Crystal; Symmetry; Case; experimental value; Theory; Remark; Result
ScHfNi; -; slab cut parallel to the (001) plane, about 8 Å thick (on the ordered crystal's own axes); -; PBEsol; -; "unit cell dimension a 4.444 Å; lattice parameter b 6.377 Å; nearest-neighbor distance averaged over all atoms 2.487 Å; vertical distance between the top and bottom atoms 6.466 Å"
CaNi₂Ga; C2/m; -; -; r²SCAN+rVV10; -; D(E) averaged from about 0.4 eV below to about 0.4 eV above EF 0.502 states/eV per atom
Rh₃Sn; Pm3̄m; -; -; r²SCAN+SOC; -; D(E) averaged from about 0.4 eV below to about 0.4 eV above EF 0.993 states/eV per atom
HfS₃; P2₁/m; iridium-on-hafnium substitution, 25% Ir; -; evGW0@r²SCAN; -; computed highest occupied to lowest unoccupied eigenvalue gap 1.071 eV
Sr3CoIrO6; R-3c; -; a = 9.621, c = 11.154 Å (X-ray powder diffraction); r2SCAN; -; "unit cell dimension a 9.619 Å; cell length c 11.01 Å"
(100)-oriented MgMnGe surface; P4/nmm; 3.8 Å film; -; MACE-MPA-0 (machine-learned potential); -; surface formation energy 1.12 J m⁻²
In₃Al₄As₄Sb₃; Cm; neutral indium-on-antimony antisite defect (site 1 of 3), 42-atom cell; -; MS0; doubtful: the moment doesn't fit the electron count, so bands are partly filled on this k-mesh; "total spin magnetic moment of the cell 1.113 μ_B; highest spin magnetic moment among all atomic sites 0.158 μ_B"
(001)-oriented Ca₂NF surface; Fd3̄m; 4.9 Å film; -; HSE06; -; surface formation energy 0.62 J m⁻²
Zr2GaC; R-3m; (11-20) surface, 9.9 Å film; -; r2SCAN; -; work function φ 3.20 eV
Mg₆Y₆PdPtAg₂Al₂; P6̄; -; -; SevenNet-0 (machine-learned potential); -; volume 23.0 Å3/atom
Zr2Rh2InGa; Amm2; -; -; r2SCAN; -; mean nearest-neighbour (NN) distance of indium for a coordination number of 3 2.599 Å
hcp Ag; P6₃/mmc; sodium at a substitutional site, 1 in 36; -; mBEEF; -; D(E) averaged from about 0.4 eV below to about 0.4 eV above EF 0.266 states/eV per atom
(100)-oriented HfCuSi₂ surface; P4/nmm; 5.5 Å film; -; PBEsol; -; D(E) averaged from about 0.2 eV below to about 0.2 eV above EF 0.565 states/eV per atom
VHf₂Se₆; P3̄1m; -; -; r²SCAN+rVV10; -; volume 23.7 Å3/atom
HgZn₇S₄Te₄; P3m1; -; -; HSE03; -; computed highest occupied to lowest unoccupied eigenvalue gap 0.123 eV
BaSrMnO₄; I4mm; -; -; PBEsol; -; highest spin magnetic moment among all atomic sites 2.382 μ_B
Au5Zn2Al2; C2/m; -; -; GAM; -; D(E) averaged from about 0.2 eV below to about 0.2 eV above EF 0.253 states/eV per atom
ZrTiCo₂Ge₂; Pmn2₁; -; -; vdW-DF3-opt2; -; computed bandgap 0.00 eV
Cr; Im3̄m; -; -; PBEsol; -; D(E) averaged from about 0.4 eV below to about 0.4 eV above EF 0.788 states/eV per atom
Sr2CuWO6; I4/m; (100) surface, 5.4 Å film; -; LDA; doubtful: it includes the strain energy of another functional's geometry; surface formation energy 1.17 J m⁻²
Ti₂Ru; Cmcm; neutral vacancy on the ruthenium sublattice, 36-atom cell, Ti-rich; -; PET-MAD-S 1.6 (machine-learned potential); -; E_form 1.17 eV
CrGe₂F₆; P1̄; atomically thin sheet, 2 layers; -; BEEF-vdW; -; cleavage energy Ecl 0.11 J m⁻²
CoCu₇Pd; Imm2; -; -; EAM (force field); -; "isotropic shear modulus μ (Hill approximation) 40.43 GPa; aggregate Young's modulus Y (VRH) 109.6 GPa; highest Gamma-point phonon wavenumber of the calculated cell 241.2 cm⁻¹; E_mix (ref. CoPd₈ and CoCu₈, both I4/mmm) 0.704 meV per atom; polycrystalline Poisson's ratio ν (Hill average) 0.355; aggregate compressional wave velocity VP 4.406 km s⁻¹"
RuPt2Au; R-3m; (11-20) surface, 8.3 Å film; -; PBEsol; -; D(E) averaged from about 0.2 eV below to about 0.2 eV above EF 1.446 states/eV per atom
Y₂ScAg₃S₆; P31m; -; -; SCAN+rVV10; -; volume 22.1 Å3/atom
(101)-oriented Ru₂CoAl₃ surface; P4/mmm; 5.6 Å film; -; PBEsol; -; work function φ 4.27 eV
Au4Zn; R-3m; (10-11) surface, 10.0 Å film; -; MACE-MPA-0 (machine-learned potential); -; surface formation energy 0.67 J m⁻²
Y₄AlS₃; Cmmm; -; -; r²SCAN+SOC; -; D(E) averaged from about 0.4 eV below to about 0.4 eV above EF 0.341 states/eV per atom
BaCuO₂; P3₁21; -; BaCuO2 (Im-3m): bulk modulus 114 GPa; MACE-MPA-0 (machine-learned potential); -; bulk elastic modulus 75 GPa
ordered Ta₀.₂₅Nb₀.₇₅S₂; R3̄m; -; -; mBEEF; doubtful: it includes the strain energy of another functional's geometry; heat of formation -1.02 eV atom⁻¹
Ca₂Ru₂O₇; Imma; -; -; r2SCAN; -; highest spin magnetic moment among all atomic sites 1.752 μ_B
(110)-oriented MnAu₂Ga surface; Fm3̄m; 8.9 Å film; -; WC; -; magnetic moment 1.07 μ_B/atom